{"compound": "CsGdHgSe3", "space_group": "Cmcm", "method": "LAK", "ΔHf [eV atom⁻¹]": -1.31}
{"compound": "calcite-type GaBO3", "method": "revPBE", "ΔHf [eV atom⁻¹]": -1.94}
{"compound": "RbY(TeO3)2", "space_group": "#62", "method": "HSE06+D3", "ΔHf [eV atom⁻¹]": -1.97}
{"compound": "α-NaFeO2-type KBiSe2", "method": "rev-vdW-DF2", "ΔHf [eV atom⁻¹]": -0.82}
{"compound": "GdVO4", "space_group": "I41/amd", "method": "BLYP", "ΔHf [eV atom⁻¹]": -3.18}
{"compound": "matlockite-type SrClF", "space_group": "#129", "method": "DFT-LDA", "ΔHf [eV atom⁻¹]": -3.54}
{"compound": "pyrochlore Y2Ti2O7", "space_group": "#227", "method": "BLYP", "ΔHf [eV atom⁻¹]": -3.48, "lab value": "formation enthalpy -3870 kJ/mol (powder, 298.15 K, oxide melt solution calorimetry)"}
{"compound": "Cr5B3", "space_group": "I4/mcm", "method": "DFT-LDA", "ΔHf [eV atom⁻¹]": -0.46, "lab value": "formation enthalpy -248.9 kJ/mol (tetragonal, 298 K)"}
{"compound": "hydrophilite (CaCl2)", "method": "LAK", "ΔHf [eV atom⁻¹]": -2.83, "lab value": "formation enthalpy -795.4 kJ/mol (quoted from a thermochemical compilation)"}
{"compound": "KB3O5", "space_group": "#14", "method": "HSE06 hybrid DFT", "ΔHf [eV atom⁻¹]": -2.52, "lab value": "K2B6O10 (phase not stated): formation enthalpy -1107.4 kcal/mol (polycrystal, 298 K, solution calorimetry)"}
{"compound": "Ta4AlC3 MAX phase", "method": "r²SCAN0", "ΔHf [eV atom⁻¹]": -0.74}
{"compound": "hexagonal perovskite Ba3MgSb2O9", "method": "HSE06+D3", "ΔHf [eV atom⁻¹]": -2.49}
{"compound": "Lu5In3", "space_group": "P63/mcm", "method": "rev-vdW-DF2", "ΔHf [eV atom⁻¹]": -0.34}
{"compound": "K2Si4O9", "space_group": "P63/m", "method": "r²SCAN+D3", "ΔHf [eV atom⁻¹]": -2.91, "lab value": "K2Si4O9 (phase not stated): formation enthalpy -4315.8 kJ/mol (298 K)"}
{"compound": "Cs2AgSbCl6 double perovskite", "space_group": "Fm-3m", "method": "HSE06, corrected for spin-orbit coupling", "ΔHf [eV atom⁻¹]": -1.38}
{"compound": "perovskite RbMnF3", "method": "PBE+D3", "ΔHf [eV atom⁻¹]": -2.59}
{"compound": "rutile CrO2", "space_group": "P42/mnm", "method": "r²SCAN+rVV10", "ΔHf [eV atom⁻¹]": -2.25, "lab value": "formation enthalpy -582 kJ/mol (298 K)"}
{"compound": "1T-TiTe2", "space_group": "#164", "method": "vdW-DF2", "ΔHf [eV atom⁻¹]": -0.66, "lab value": "formation enthalpy -50.9 kcal/mol, or -0.736 eV/atom"}
{"compound": "AlB2-type MgB2", "space_group": "P6/mmm", "method": "optB86b-vdW", "ΔHf [eV atom⁻¹]": -0.17, "lab value": "formation enthalpy -55.66 kJ/mol (calorimetry)"}
{"compound": "D019 YAl3", "space_group": "#194", "method": "DFT (PBEsol)", "ΔHf [eV atom⁻¹]": -0.45, "lab value": "formation enthalpy -186 kJ/mol (give or take 0.019, at 298 K, by high-temperature Calvet calorimetry)"}
{"compound": "sylvanite AgAuTe4", "method": "HSEsol", "ΔHf [eV atom⁻¹]": -0.10}
{"compound": "D-type Er2S3", "method": "RPBE", "ΔHf [eV atom⁻¹]": -2.00}
{"compound": "beta-Na2S2", "method": "BLYP", "ΔHf [eV atom⁻¹]": -0.94, "lab value": "formation enthalpy -398 kJ/mol (powder, 298.15 K, experimental value quoted from the National Bureau of Standards tables)"}
{"compound": "NiAs-type PtSn", "space_group": "#194", "method": "MS2", "ΔHf [eV atom⁻¹]": -0.58, "lab value": "formation enthalpy -117 kJ/mol, or -0.607 eV per atom (give or take 0.022, at 298 K, by direct calorimetry)"}